| Compound | Symmetry | System | Method | Remark | Result | measured |
|---|---|---|---|---|---|---|
| VCo$_4$Al$_3$ | P4/mmm | - | HSE06 hybrid DFT | - | net magnetic moment μ 0.3 μB/atom | - |
| TlCuF$_3$ | Pm-3m | - | DFT-LDA | - | electronic density of states near the Fermi level (within about 0.2 eV) 0.355 states/eV per atom; highest spin moment of any atom 0.000 Bohr magnetons | - |
| Ag$_4$Mg$_5$Al | P4/mmm | - | r2SCAN meta-GGA | - | heat of formation -0.2 eV/atom | - |
| NaSeO$_4$ | P-1 | - | HSE06 hybrid DFT | - | heat of formation -0.9 eV/atom | - |
| RaCrS$_2$ | P4/nmm | - | HISS | - | net magnetic moment μ 1.0 μB/atom | - |
| Na$_4$CdAs$_2$ | R-3m | +1.2% (0001) biaxial strain | TASK | - | directionally averaged hole effective mass (harmonic mean) 1.000 m0 | - |
| K2MgCoH6 | P-3m1 | at 10 GPa | r2SCAN meta-GGA | - | volume 11 Å^3/atom | - |
| LaZrAgN | Cmcm | -1% (100) biaxial strain | r2SCAN meta-GGA | - | longest Zr bond length in the first coordination shell 2.276 angstrom; out-of-plane strain ε$_⊥$ for the (100) orientation 0.841 % | - |
| Mg2Mo4NiRh5 | I4/mmm | - | GAM | - | calculated energy gap 0.0 eV | - |
| VSe | P63/mmc | -2.4% biaxial strain in the (10-10) plane | PBEsol+DMFT | not the ground state | maximum dynamically screened moment of a d shell in the paramagnetic state 2.917 Bohr magnetons; largest instantaneous d-shell moment m$_{inst}$ 3.077 Bohr magnetons | - |
| CCl4 | I-42m | - | HSE06+D3 | doubtful | directionally averaged hole effective mass (harmonic mean) 2.975 m0 | - |
| K$_4$HgP$_2$ | R-3m | +0.5% (11-20) biaxial strain | r2SCAN meta-GGA | - | c-axis lattice parameter 27.27 angstrom; mass density 2.759 g/cm³; mean nearest-neighbour (NN) spacing 2.919 angstrom; shortest center-to-vertex distance in the P coordination polyhedron 2.398 angstrom; longest P bond length in the first coordination shell 2.398 angstrom; out-of-plane strain ε$_⊥$ for the (11-20) orientation -0.300 % | unstrained K4HgP2 (R-3m): c = 26.977 Å (single crystal, single-crystal X-ray diffraction) |
| K$_2$LiScBr$_6$ | I4/m | -0.75% (001) biaxial strain | HSE06 hybrid DFT | - | a-axis length 7.345 angstrom; c-axis lattice parameter 11.11 angstrom; mass density 3.378 g/cm³; mean nearest-neighbour (NN) spacing 2.806 angstrom; shortest center-to-vertex distance in the Br coordination polyhedron 2.644 angstrom; longest Br bond length in the first coordination shell 2.893 angstrom | - |
| PdPtBi$_2$O$_8$ | P2/m | +1% (100) biaxial strain | DFT (PBEsol) | - | electronic density of states near the Fermi level (within about 0.4 eV) 0.412 states/eV per atom; total energy per atom referenced to zero strain 1.457 meV atom⁻¹; average in-plane stress (tensile positive) 1.820 GPa | - |
| Fe$_2$CoB$_2$ | Immm | 10 GPa | PBEsol+DMFT | - | maximum dynamically screened moment of a d shell in the paramagnetic state 0.797 Bohr magnetons; largest instantaneous d-shell moment m$_{inst}$ 1.892 Bohr magnetons; mass enhancement factor 1.917 | - |
| RhCuF$_6$ | Cm | - | rVV10 | doubtful | heat of formation -1.6 eV/atom | - |
| Ba3TiO5 | P-43m | - | HSE06 hybrid DFT | - | volume 20 Å^3/atom | - |
| CdPb$_2$SnTe$_3$S | Pm | - | PET-MAD-S 1.6 (machine-learned potential) | - | lowest optical phonon frequency at Γ (imaginary shown as negative) 32.94 cm-1 | - |
| UAl2 | Fd-3m | +2% uniaxial strain along [001] | CHGNet 0.3.0 (machine-learned potential) | - | total energy per atom referenced to zero strain 0.594 meV atom⁻¹; longitudinal stress in uniaxial tension (+) or compression (−) 0.554 GPa | - |
| FeNiF$_6$ | R-3 | 4 GPa | HSE06 hybrid DFT | doubtful: the run may have ended in a false, metastable or unconverged electronic or spin state | highest spin moment of any atom 4.175 Bohr magnetons | - |
| Ga$_6$AlN$_2$As$_5$ | Cm | uniaxial strain ∥ [010]: -2.4% | HSE06 hybrid DFT | - | longest Ga bond length in the first coordination shell 2.442 angstrom; strain averaged over the two transverse directions 0.588 % | - |
| Sc$_4$Al$_3$N$_7$ | R3m | - | PET-OMAD-S (machine-learned potential) | - | C$_{44}$ 141.9 GPa; ν$_H$ 0.216; longitudinal acoustic velocity (polycrystalline average) 9.999 km s⁻¹; S-wave velocity of the polycrystalline material 6.020 km s⁻¹; Θ$_D$ (elastic) 922.4 K | - |
| MnFeGe | Pmmn | - | PBEsol+SOC | - | electronic density of states near the Fermi level (within about 0.2 eV) 0.594 states/eV per atom; highest spin moment of any atom 2.716 Bohr magnetons; magnitude of the largest atomic orbital magnetic moment 0.059 Bohr magnetons | - |
| P$_3$Cl$_{14}$Br | I4/m | uniaxial strain ∥ [110]: -3% | r2SCAN meta-GGA | - | calculated lowest direct bandgap 2.167 eV | - |
| LiScPdGe | P4222 | - | SCAN | doubtful: it includes the strain energy of another functional's geometry | heat of formation -0.6 eV/atom | - |
| SrBi$_2$TiO$_6$ | R3 | - | MACE-MPA-0 (machine-learned potential) | - | heat of formation -2.3 eV/atom | - |
| Y2Sn3 | Cmcm | - | r2SCAN meta-GGA | - | heat of formation -0.6 eV/atom | - |
| C5H4N2O3S2 | P-1 | -3.6% biaxial strain in the (001) plane, other dimensions held | r2SCAN+D3(BJ) | - | m$_e$* 2.09 m0 | - |
| AgInS$_2$ | Amm2 | - | PET-OMAD-S (machine-learned potential) | - | heat of formation -0.3 eV/atom | - |
| Zr$_2$OsSi$_2$ | C2/m | - | DFT (PBEsol) | - | heat of formation -0.9 eV/atom | - |
| C$_4$OS$_5$ | Pc | 2 GPa | HSE12s | - | calculated energy gap 2.1 eV | - |
| Gd2S3-type Y2O3 | Pnma | at 5 GPa | HSE06 hybrid DFT | - | calculated lowest direct bandgap 4.262 eV | Y2O3 (cubic, Ia-3) at ambient pressure: band gap = 5.6 eV |